TiTaSi (space group P4/nmm, No. 129) by HISS (remark: without LO-TO splitting) -> top optical phonon 410 cm⁻¹
ordered Sc0.5Ga0.5N (space group P2/m, No. 10), ε_biax = +1.2% in the (100) plane by HSE -> calculated smallest direct gap 2.395 eV, energy relative to the unstrained cell 4.189 meV/atom, mean in-plane stress, positive in tension 5.277 GPa
Lu3SeS2 (space group P-3m1) by GGA-PBEsol -> resistivity at 300 K 31 μΩ cm
zinc-blende GaN, +4.5% shear, axes [110] and [001] by DD-r²SCANH+SOC -> calculated band gap 3.3 eV [experiment: unstrained GaN (β, F-43m): band gap = 3.23 eV (300 K, direct)]
Ge5SSe3Te (space group R3m, No. 160), +1% (0001) biaxial strain, out-of-plane dimension fixed by r²SCAN -> calculated smallest direct gap 0.786 eV
CsHTe (space group P21/m) by r²SCAN (remark: doubtful) -> mean electron mass 0.69 electron masses
LuKO2 (space group R-3m, No. 166) by HSE -> density 5.681 g/cm³, mean distance to the nearest neighbour 2.306 Å, lattice constant a 3.433 Å, lattice constant c 21.14 Å, mean distance from the K site to its 2 nearest neighbours 2.420 Å
CdSiP2 (space group I-42d), -1% biaxial strain in the (001) plane by PET-OMat-S (machine-learned potential) -> mean lattice thermal conductivity at 300 K 12.52 W/(m K), lattice thermal conductivity across the c axis at 300 K 12.83 W/(m K), lattice thermal conductivity along the c axis at 300 K 11.89 W/(m K), mean lattice thermal conductivity at 300 K with a single isotope of each element 12.89 W/(m K) [experiment: unstrained CdSiP2 (I-42d): thermal conductivity = 13.6 W/(m K) (295 K); unstrained CdSiP2 (chalcopyrite, I-42d): thermal conductivity = 13.6 W/(m K) (single crystal)]
Fe3Si (space group Fm-3m, No. 225), -0.8% [001] uniaxial strain by HSE (remark: doubtful) -> energy relative to the unstrained cell -25.13 meV/atom, uniaxial stress, positive in tension 11.05 GPa
K2HfCl4Br2 (space group I4/m, No. 87) by GGA-PBEsol (remark: without LO-TO splitting) -> top optical phonon 310 cm⁻¹
ordered AlP0.2Sb0.8 (space group I-4, No. 82), ε_biax = +1.2% in the (001) plane by r²SCAN -> lowest optical phonon at the zone centre (negative if imaginary) 89.28 cm⁻¹, mean lattice thermal conductivity at 300 K 32.84 W/(m K), lattice thermal conductivity across the c axis at 300 K 33.33 W/(m K), lattice thermal conductivity along the c axis at 300 K 31.85 W/(m K), mean lattice thermal conductivity at 300 K with a single isotope of each element 33.61 W/(m K)
LiAgSe (space group Cmme, No. 67) by r²SCAN-L -> mean electron mass 0.37 electron masses
Na2YBiTe4 (space group P2/m), -1% biaxial strain in the (100) plane by evGW@r²SCAN -> calculated smallest direct gap 2.473 eV
CaAl2Si2O8 (space group P-3) by HSE -> calculated band gap 6.8 eV
SrCuGe3 (space group I4mm, No. 107) by HSE -> lowest optical phonon at the zone centre (negative if imaginary) 93.67 cm⁻¹
MgSO4 (space group I41/amd, No. 141) by r²SCAN -> volume 10 Å³ per atom [experiment: MgSO4 (Pnma): volume = 11.39 Å³/atom (300 K, diffraction)]
Pd2Te (space group P63/mmc, No. 194) by r²SCAN-L -> density of states within about 0.2 eV of the Fermi level 0.631 states/eV per atom
ZrNbAlC (space group P-6m2, No. 187) by r²SCAN-L -> density of states within about 0.2 eV of the Fermi level 0.380 states/eV per atom
CuNiGe3O8 (space group Cm, No. 8), ε_biax = -2.25% in the (100) plane by HSE -> calculated band gap 3.6 eV
Sr3CaAu (space group Pm-3m) by GGA-PBEsol -> volume 44 Å³ per atom
InGa2AlSb4 (space group I-4, No. 82) by SOGGA -> lowest optical phonon at the zone centre (negative if imaginary) 44.34 cm⁻¹
Ni3SnN (space group Pm-3m, No. 221), ε_biax = +3% in the (111) plane by optB88-vdW -> lowest optical phonon at the zone centre (negative if imaginary) -72.63 cm⁻¹
HfCr2SiC4 (space group P3m1, No. 156) by MACE-MPA-0 (machine-learned potential) -> lowest optical phonon at the zone centre (negative if imaginary) 90.02 cm⁻¹
AgTaWMo (space group Pmmm, No. 47) by HSE -> calculated band gap 0.0 eV